Computed values

According to optPBE-vdW, ordered In0.6Al0.4P in R3m (-2% equibiaxial strain in (11-20)) has a calculated energy band gap of 1.0 eV. When In0.6Al0.4P (alloy, P63mc) is measured, the band gap is 2.23 eV (nanostructure, 300 K, photoluminescence). At the GFN1-xTB (tight binding) level, MoCo3Si4 in R3 shows a volume of 13 Å^3/atom. According to HSE06 hybrid DFT, Mg3In2O6 in R3m has a bulk modulus K of 138 GPa. According to rVV10, C4S6 in P2_1/c has a formation enthalpy of 0.2 eV atom⁻¹. At the optPBE-vdW level, MnFe5Co2 in I4/mmm (remark: doubtful: it includes the strain energy of another functional's geometry) shows a formation enthalpy of 0.0 eV atom⁻¹. At the PET-OMat-S (machine-learned potential) level, TiV2CrC4 in R3m (+1.5% biaxial strain in the (0001) plane) shows a volume of 9 Å^3/atom. According to DFT (PBEsol), Cu4SiGeTe6 in Cm (-2.4% biaxial strain in the (100) plane) has a volume of 25 Å^3/atom. At the r2SCAN meta-GGA level, Na4K2I5Cl in C2/m shows a hole conductivity effective mass (directional harmonic mean) of 0.994 mₑ.